Calculated properties

Formula, Space group, System, lab value, Functional, Remark, Result
MnP-type FeAs, Pnma, -1.2% biaxial strain in the (010) plane, -, LDA, -, net magnetization 0.00 Bohr magnetons per atom
Al4RhCo3, #229, "-2.25% (110) biaxial strain, out-of-plane dimension fixed", -, PET-OMAD-S (machine-learned potential), -, E_strained − E_unstrained 17.83 meV/atom; average in-plane stress (tensile positive) -11.47 GPa
Ba2HfS4, I4/mmm, -, "a = 4.834, c = 15.842 Å (powder X-ray diffraction)", PBE, -, cell parameter a 4.964 angstrom; unit-cell edge length c 15.78 angstrom; volumetric mass density 4.965 g/cm^3; average nearest-neighbor distance ⟨d_NN⟩ 2.678 angstrom
InBiSb4Te9, -, "free-standing 2D crystal, biaxial in-plane strain ε = -1.6%", -, HSE06@PBE, "doubtful: the k-points may have missed a band edge, or a crossing of bands", calculated band gap 0.66 eV
Tl-1201 (TlCuBa2O5), -, +1% equibiaxial strain in (001), "unstrained TlCuBa2O5 (tetragonal, P4/mmm): a = 3.86, c = 9.5 Å", PBE, -, cell parameter a 3.878 angstrom; unit-cell edge length c 9.696 angstrom; volumetric mass density 7.089 g/cm^3; average nearest-neighbor distance ⟨d_NN⟩ 2.248 angstrom; smallest first-neighbour distance of barium 2.729 angstrom; maximum distance from Ba to its first-shell neighbors 2.872 angstrom
SnMgN2, #160, -, -, PBE+D3(BJ), doubtful: it includes the strain energy of another functional's geometry, formation energy per atom -0.32 eV atom⁻¹
ZrTiN2, P-6m2, "+1.5% biaxial strain in the (0001) plane, other dimensions held", -, PET-OMAD-S (machine-learned potential), -, E_strained − E_unstrained 8.438 meV/atom; average in-plane stress (tensile positive) 8.318 GPa
Ti2CaBaO6, #25, -, -, PBE, -, formation energy per atom -3.11 eV atom⁻¹